{"compound": "AgTe3", "space_group": "Im-3m, No. 229", "method": "LDA", "volume [Å³/atom]": 26.8, "lab value": "AgTe3 (R3m): volume = 28.44 Å³/atom (diffraction)"}
{"compound": "Li2InPTe", "space_group": "P4/mmm", "method": "PBEsol", "remark": "without LO-TO splitting", "top optical phonon [cm-1]": 446}
{"compound": "Ca2LaNbO6", "space_group": "P4/mmm, No. 123", "method": "MACE-MPA-0 (machine-learned potential)", "lowest optical phonon at the zone centre (negative if imaginary) [cm⁻¹]": -272.4}
{"compound": "WSeO6", "space_group": "Fm-3m", "method": "PBEsol", "energy of formation [eV/atom]": -1.17}
{"compound": "C4Hf3Ta", "space_group": "P4/mmm, No. 123", "method": "PBE", "density of states within about 0.2 eV of the Fermi level [states/eV per atom]": 0.184}
{"compound": "TiNb2CN2", "space_group": "P3m1", "system": "-2.4% uniaxial strain along [11-20]", "method": "r2SCAN", "mean transverse strain [%]": 0.736}
{"compound": "CoIrSi2", "space_group": "P2_1, No. 4", "method": "PBE", "volume [Å³/atom]": 12.3}
{"compound": "B6N5Sb", "space_group": "Cm, No. 8", "method": "PBE+D3(BJ)", "volume [Å³/atom]": 12.4}